Cd4S3Te (Cm), -0.5% strain applied along the [100] axis | DFT-HSE06 | calculated direct band gap: 1.309 eV | elastic strain energy: 0.103 meV per atom | longitudinal stress in uniaxial tension (+) or compression (−): -0.240 GPa
RbInO2 (R-3m) | DFT-HSE06 | calculated direct band gap: 3.815 eV
In4AlPSb4 (R3m) | HISS (remark: doubtful) | calculated direct band gap: 0.315 eV
K2TeO3 (P321) | TASK | calculated direct band gap: 4.921 eV
Li2RaGeSe4 (I-42m) | DFT-r2SCAN | calculated direct band gap: 1.877 eV
SrAl2P2 (P63/mmc) | r²SCAN0 | calculated direct band gap: 2.847 eV
Mg5ZnO6 (P-3m1) | DD-r²SCANH | calculated direct band gap: 7.161 eV
ZrPtS3Te (P3m1), -0.5% biaxial strain in the (0001) plane | LDA (VWN) (remark: doubtful: the gap is so narrow that the bands may be crossed or inverted) | calculated direct band gap: 0.622 eV
CaClI (C2/m), under 2 GPa pressure | r²SCAN+rVV10 | calculated direct band gap: 4.453 eV
PdGeS4 (C2/m) | r²SCAN+D3(BJ) | calculated direct band gap: 1.093 eV
InSc3SeTe5 (R3m) | vdW-DF2 | calculated direct band gap: 0.890 eV
CsScBiH (P3m1) | r²SCAN+D3(BJ)-ATM | calculated direct band gap: 1.994 eV
yttrium orthoscandate (R3c) | GW (G₀W₀@r²SCAN) | calculated direct band gap: 6.591 eV
Ag2ZnSiO4 (I-42m) | B3PW91 | calculated direct band gap: 2.670 eV
CsRbH4As2 (Pm) | DFT-HSE06 | calculated direct band gap: 2.370 eV | hole effective mass (harmonic mean over directions): 0.636 m_e
FeSi-type ruthenium monosilicide (P213), +1.5% strain applied along the [001] axis | HISS | calculated direct band gap: 1.129 eV | elastic strain energy: 2.400 meV per atom | longitudinal stress in uniaxial tension (+) or compression (−): 3.926 GPa [experiment: unstrained RuSi (P213): band gap 0.31 eV (activated resistivity)]